Compound, Symmetry, Method, Remark, Bulk-to-shear modulus ratio, Longitudinal acoustic velocity [km s⁻¹], Transverse elastic wave velocity vt [km s⁻¹], Average sound velocity [km s⁻¹], Debye temperature [K], Theoretical minimum κL [W m⁻¹ K⁻¹], experimental value
Ni2LuSi2, "I4/mmm, no. 139", r2SCAN, "metallic, and in good metals electrons carry most of the heat", 2.03, 5.58, 3.04, 3.39, 416, 1.1, -
half-Heusler TiNiSn, F-43m, r2SCAN, -, 1.79, 5.74, 3.25, 3.61, 417, 1.0, "Debye temperature 417 K (calorimetric, low-temperature specific heat)"
Sc2Pt2Ga3Sn, Cm, r2SCAN, "metallic, and in good metals electrons carry most of the heat", 2.24, 4.61, 2.44, 2.73, 311, 0.78, -
Sm2US5, Pnma, r2SCAN, -, 1.85, 4.57, 2.56, 2.85, 301, 0.68, -